DFT results

SrYZn2Ga2 (P-3m1) by DFT (PBEsol) => lowest optical phonon frequency at Γ (imaginary shown as negative) 84.04 cm⁻¹
Mo2S3Te (P2/m), sheet, 3 layers by DFT-LDA (remark: doubtful) => electron affinity 4.96 eV
scheelite WCaO4, Rh-for-W substitution (Rh_W), 12.5% Rh-doped by r2SCAN meta-GGA => net magnetic moment of the simulation cell (spin only) 1 Bohr magnetons, largest local magnetic moment (spin contribution) 0.377 Bohr magnetons
ZnSc3O (Pm-3m, No. 221) by MS0 => density of states N(E) averaged over approximately EF ± 0.4 eV 0.449 states/eV per atom
Pt3SnSe8 (P-3m1, No. 164), neutral vacancy on the Pt sublattice (V_Pt) (site 2 of 2), 36-atom supercell, elemental reference states by r2SCAN+D3(BJ)-ATM+SOC (remark: doubtful: it includes the strain energy of another functional's geometry) => ΔEf 3.37 eV
GaZr3N (Cmcm, No. 63) by MACE-MPA-0 (machine-learned potential) => formation energy from the elements -1.08 eV per atom
cubic SnBaO3, Mo-for-Sn substitution (Mo_Sn), 1 of 7 replaced by DSH (remark: doubtful: the run may have ended in a false, metastable or unconverged electronic or spin state) => computed widest band gap in the vicinity of the Fermi level 2.086 eV, computed energy gap between occupied and unoccupied states 0.000 eV, largest local magnetic moment (spin contribution) 1.349 Bohr magnetons; vs measured: undoped SnBaO3 (cubic perovskite, Pm-3m): band gap 2.95 eV (single crystal, optical transmission)
Ga3InN2As2 (Pm, No. 6), neutral vacancy on the Ga sublattice (V_Ga) (site 1 of 3), 32-atom host supercell by DFT (PBEsol) => density of states N(E) averaged over approximately EF ± 0.4 eV 0.143 states/eV per atom
SiSn (Cm), Ga substituting for Sn (next to 4 Si), 12.5% Ga by DFT (PBEsol) => density of states N(E) averaged over approximately EF ± 0.4 eV 0.155 states/eV per atom
BiAu4Pd5 (110) (P4/mmm, No. 123), 4.7-Å-thick slab by HISS => computed bandgap energy 0.00 eV
G-phase Al16Ni7Ti6, neutral Ni-on-Al antisite (Ni_Al) (12-fold site), 29-atom supercell, elemental reference states by r2SCAN meta-GGA => ΔEf 0.43 eV
Ir2Zr12TeSe3 (P-6, No. 174) by r2SCAN meta-GGA => crystallographic density Dx 8.298 g/cm3, mean NN distance 2.783 Å, unit-cell parameter a 7.631 Å, lattice parameter c 7.315 Å, average distance between Te and its 9 nearest neighbours 2.984 Å, average distance between Se and its 9 nearest neighbours 2.905 Å
ZrPtPd4 (F-43m) by r2SCAN meta-GGA => ν (Hill average) 0.335, vL (polycrystal) 4.871 km s⁻¹, speed of sound (shear waves, polycrystal) 2.425 km s⁻¹, θD from the mean sound velocity 320.4 K
BaCaCdAs2 (Cmc21), K substituting for Ba, 1 in 6 by HSE06 hybrid DFT => computed widest band gap in the vicinity of the Fermi level 1.239 eV, computed energy gap between occupied and unoccupied states 0.000 eV
Al2CoTeO8 (Cmmm, No. 65), neutral Co-on-Al antisite (Co_Al), 24-atom host supercell by r2SCAN meta-GGA (remark: doubtful) => net magnetic moment of the simulation cell (spin only) 2 Bohr magnetons, largest local magnetic moment (spin contribution) 0.652 Bohr magnetons
PdPt11Te6 (Cm), middle pair by r2SCAN+SOC (remark: doubtful: it includes the strain energy of another functional's geometry) => pair interaction energy (negative = attractive) 0.272 eV